We ran r2SCAN on Ti4Nb3Al9 in P4/mmm and found that its G is 72 GPa and its Young's modulus E is 183 GPa. When K2Zr(BO3)2 (R-3m) is measured, the volume is 12.83 Å³/atom (diffraction). We ran r2SCAN on K2Zr(BO3)2 in R-3m and found that its volume is 12.8 Å³/atom. We ran a fit to the RPA's screening (on r2SCAN's bands) on Li4CaP2 in R-3m and found that its screening wavenumber is 1.17 Å⁻¹. When Zn2SiO4 (R-3) is measured, the band gap is 5.4 eV (willemite). We ran DD-r2SCANH with spin-orbit coupling on willemite (zinc orthosilicate) and found that its theoretical VBM–CBM gap is 6.74 eV. When the (010) surface of brownmillerite Sr2In2O5 in Ima2 is calculated with r2SCAN+rVV10 (remark: may be polar), the surface energy γ is 1.80 J/m². We ran RPBE on the (023) facet of Pd5Ge in C2/m and found that its surface energy γ is 1.03 J/m². We ran PBE0 on zinc metagermanate ilmenite and found that its volume is 9.9 Å³/atom. Experimentally, Zn2SnO4 (inverse cubic spinel, Fd-3m) has a bulk modulus of 150 GPa (300 K, high-pressure synchrotron powder XRD). When inverse spinel dizinc stannate in P4322 is calculated with r2SCAN, the K_0 is 165 GPa. When gamma-salt of tartar is calculated with r2SCAN+rVV10, the G is 16 GPa and the Young's modulus E is 41 GPa. When the (110) surface of Mg3ZnTe4 in P-43m is calculated with r2SCAN+rVV10, the surface energy γ is 0.45 J/m². When a single tantalum impurity atom in Hf3InN in Cmcm is calculated with r2SCAN, the Ta solution enthalpy is 0.56 eV, the Ta solution enthalpy at saturation is 0.56 eV and the Ta impurity relaxation volume Ω_rel is -3.6 Å³. When Cd2TeBr3 in P21/c is calculated with r2SCAN+D4, the volume is 31.8 Å³/atom. When Cs12Pb11CuBr24Cl12 in P-1 is calculated with HSEsol, the theoretical density is 4.86 g cm⁻³ and the decomposition energy (negative if stable) is 17 meV per atom. When Mg3Hf2In3 in Pmmm is calculated with r2SCAN, the volume is 21.1 Å³/atom. We ran r2SCAN on Ca2Mg2Ga15 in R-3m and found that its magnetic moment per atom is 0.00 μ_B/atom. Experiment gives Pb3O4 (P42/mbc) a volume of 18.20 Å³/atom (293 K, diffraction). When trilead tetraoxide (Pb3O4) in P42/mbc is calculated with r2SCAN+rVV10, the volume is 18.4 Å³/atom.